{"compound": "γ-AlTi", "space_group": "P4/mmm", "system": "(101) surface, 9.2 Å film", "method": "LDA", "electron work function [eV]": 4.51}
{"compound": "NiSi", "space_group": "Pmmn", "system": "neutral C interstitial, 32-atom cell", "method": "GGA-PBEsol", "electronic DOS in a window of about ±0.4 eV centered on the Fermi energy [states/eV per atom]": 0.311}
{"compound": "ZnMgO2", "space_group": "R-3m", "system": "(10-10) surface, 5.3 Å film", "method": "HSE06@PBE", "conduction band minimum below the vacuum level [eV]": 3.59}
{"compound": "Pb5SSe4", "space_group": "Immm", "system": "(100) surface, 8.7 Å film", "method": "HSE", "calculated smallest valence-to-conduction band gap at the same k-point [eV]": 1.764}
{"compound": "Mo2WZr3N6", "space_group": "R3", "method": "GGA-PBEsol", "B_0 [GPa]": 309}
{"compound": "MoWNb2S8", "space_group": "Cm", "system": "nanosheet, 1 layer", "method": "PBE+D3(BJ)", "cleaving energy [J m-2]": 0.59}
{"compound": "LaMnSi", "space_group": "P4/nmm", "method": "rSCAN", "electronic DOS in a window of about ±0.4 eV centered on the Fermi energy [states/eV per atom]": 0.779, "near-E_F spin polarization [%]": -26.91, "highest spin moment of any atom [μ_B]": 3.396, "experiment": "ordered moment 3.27 μB (powder, for Mn, 1.4 K, neutron diffraction)"}
{"compound": "HfSiC2", "space_group": "P3m1", "system": "(11-20) surface, 8.3 Å film", "method": "GGA-PBEsol", "conduction band minimum below the vacuum level [eV]": 3.09}
{"compound": "Al2InSbAs2", "space_group": "Imm2", "system": "(100) surface, 6.3 Å film", "method": "r²SCAN", "calculated E_gap [eV]": 0.38}
{"compound": "ReAuO4", "space_group": "I41/a", "method": "LAK", "electron effective mass m* [m0]": 0.63}
{"compound": "HfC", "space_group": "I4/mmm", "system": "neutral Hf vacancy, under +0.5% of biaxial strain in the (001) plane, 32-atom cell", "method": "GGA-PBEsol", "avg. 1NN radial relaxation around the defect (+ outward, − inward) [Å]": 0.094, "max. displacement of host atoms [Å]": 0.097}
{"compound": "Zr2Hf2N3", "space_group": "R3m", "system": "O-on-N substitution (O_N) (next to 6 Hf), 1 in 12", "method": "MACE-MPA-0 (machine-learned potential)", "substitutional energy [eV]": -1.40}